First-principles data

- Nb2V [I4/mmm]: rev-vdW-DF2 (remark: without LO-TO splitting) highest phonon wavenumber at q = 0 (without LO–TO splitting) 205 cm^-1
- Ge3S2Se [Immm]: PBEsol (remark: without LO-TO splitting) highest phonon wavenumber at q = 0 (without LO–TO splitting) 212 cm^-1
- cubic perovskite BaFeO3: PBEsol (remark: without LO-TO splitting) highest phonon wavenumber at q = 0 (without LO–TO splitting) 444 cm^-1
- S2Sn [R-3m], [1-100] axis strained uniaxially by +1.5%: HSE06+D3(BJ) (remark: without LO-TO splitting) highest phonon wavenumber at q = 0 (without LO–TO splitting) 373 cm^-1; vs expt.: unstrained S2Sn (P-3m1): highest zone-centre phonon = 339 cm⁻¹ (single crystal, room-temperature far-infrared reflectivity)
- InMg2Pd3 [R-3m]: r2SCAN (remark: without LO-TO splitting) highest phonon wavenumber at q = 0 (without LO–TO splitting) 298 cm^-1
- Na2YCuI5Br [P1]: HSE06 (remark: without LO-TO splitting) highest phonon wavenumber at q = 0 (without LO–TO splitting) 192 cm^-1
- MgAs2O6 [P-31m], -0.8% uniaxial strain along [11-20]: SevenNet-l3i5 (machine-learned potential) (remark: without LO-TO splitting) highest phonon wavenumber at q = 0 (without LO–TO splitting) 697 cm^-1
- La6Al2O [Fm-3m], +1.5% uniaxial strain along [110]: HISS (remark: without LO-TO splitting) highest phonon wavenumber at q = 0 (without LO–TO splitting) 308 cm^-1
- InSbSeTe2 [C2/m], under uniaxial strain of +3% in the [010] direction, other dimensions fixed: rVV10 (remark: without LO-TO splitting) highest phonon wavenumber at q = 0 (without LO–TO splitting) 161 cm^-1
- Br7Ca2ISr2 [Cm]: HSE06+D3(BJ) (remark: without LO-TO splitting) highest phonon wavenumber at q = 0 (without LO–TO splitting) 222 cm^-1
- CaLaIn4 [Imm2], -3% uniaxial strain along [100], other dimensions held: PET-MAD-S 1.6 (machine-learned potential) (remark: without LO-TO splitting) highest phonon wavenumber at q = 0 (without LO–TO splitting) 176 cm^-1
- Ta2WTiC4 [Amm2]: PET-OMat-S (machine-learned potential) (remark: without LO-TO splitting) highest phonon wavenumber at q = 0 (without LO–TO splitting) 645 cm^-1
- Ag2GeS3 [Cc], -0.5% (010) biaxial strain: PET-OMAD-S (machine-learned potential) (remark: without LO-TO splitting) highest phonon wavenumber at q = 0 (without LO–TO splitting) 402 cm^-1
- AlB4Ti3 [Pmmm]: PBEsol (remark: without LO-TO splitting) highest phonon wavenumber at q = 0 (without LO–TO splitting) 870 cm^-1
- BeCdHgTe3 [Cm]: r2SCAN (remark: without LO-TO splitting) highest phonon wavenumber at q = 0 (without LO–TO splitting) 431 cm^-1
- CGeSn [P3m1]: PET-OMat-S (machine-learned potential) (remark: without LO-TO splitting) highest phonon wavenumber at q = 0 (without LO–TO splitting) 666 cm^-1
- BCLi [P-6m2]: PBEsol (remark: without LO-TO splitting) highest phonon wavenumber at q = 0 (without LO–TO splitting) 1181 cm^-1; vs expt.: BCLi (hexagonal, alternating B-C layers, P63/mmc): highest zone-centre phonon = 1167 cm⁻¹ (single crystal, polarized Raman backscattering)
- AlFeNiTi [F-43m], +4.5% (001) biaxial strain: PET-OMat-S (machine-learned potential) (remark: without LO-TO splitting) highest phonon wavenumber at q = 0 (without LO–TO splitting) 357 cm^-1
- K3AuI2 [I4/mmm]: PET-MAD-S 1.6 (machine-learned potential) (remark: without LO-TO splitting) highest phonon wavenumber at q = 0 (without LO–TO splitting) 123 cm^-1
- La2MgO6V [R-3]: PBEsol (remark: without LO-TO splitting) highest phonon wavenumber at q = 0 (without LO–TO splitting) 720 cm^-1
- Be2HgS2Te [P3m1]: PET-MAD-S 1.6 (machine-learned potential) (remark: without LO-TO splitting) highest phonon wavenumber at q = 0 (without LO–TO splitting) 655 cm^-1
- Ga2Se2Te [R-3m], -0.5% (0001) biaxial strain: LDA (remark: without LO-TO splitting) highest phonon wavenumber at q = 0 (without LO–TO splitting) 234 cm^-1
- Mo2S2Se4W [Cm], under uniaxial strain of +2.4% in the [010] direction, other dimensions fixed: rVV10 (remark: without LO-TO splitting) highest phonon wavenumber at q = 0 (without LO–TO splitting) 378 cm^-1
- AsBSi2 [I-42d], under an applied pressure of 3 GPa: LDA (remark: without LO-TO splitting) highest phonon wavenumber at q = 0 (without LO–TO splitting) 778 cm^-1
- Co2Cu3NiSn6 [R-3], under an applied pressure of 4 GPa: PBEsol (remark: without LO-TO splitting) highest phonon wavenumber at q = 0 (without LO–TO splitting) 271 cm^-1
- NiPdTe4 [P2/m], sheared by +2.25% between the [001] and [010] axes: rVV10 (remark: without LO-TO splitting) highest phonon wavenumber at q = 0 (without LO–TO splitting) 197 cm^-1
- AlBa2O6Ta [Fm-3m], [001] axis strained uniaxially by +0.5%: PBEsol (remark: without LO-TO splitting) highest phonon wavenumber at q = 0 (without LO–TO splitting) 780 cm^-1
- 3R-MoS2, [11-20] axis strained uniaxially by -1.5%: GFN1-xTB (tight binding) (remark: doubtful: it relaxed to a cell whose proportions differ from the given one's by over 8%; without LO-TO splitting) highest phonon wavenumber at q = 0 (without LO–TO splitting) 406 cm^-1; vs expt.: unstrained MoS2 (P63/mmc): highest zone-centre phonon = 470 cm⁻¹ (300 K, infrared reflectivity)
- FeInRh2 [P4/mmm]: HSE06 (remark: without LO-TO splitting) highest phonon wavenumber at q = 0 (without LO–TO splitting) 259 cm^-1
- In5P4Sb [I-4m2], -2% (001) biaxial strain: GFN1-xTB (tight binding) (remark: without LO-TO splitting) highest phonon wavenumber at q = 0 (without LO–TO splitting) 357 cm^-1
- In6GaAs3Sb4 [Cm], at 2 GPa: PBEsol (remark: without LO-TO splitting) highest phonon wavenumber at q = 0 (without LO–TO splitting) 242 cm^-1
- Fr2I6InY [Fm-3m]: HSE06 (remark: without LO-TO splitting) highest phonon wavenumber at q = 0 (without LO–TO splitting) 155 cm^-1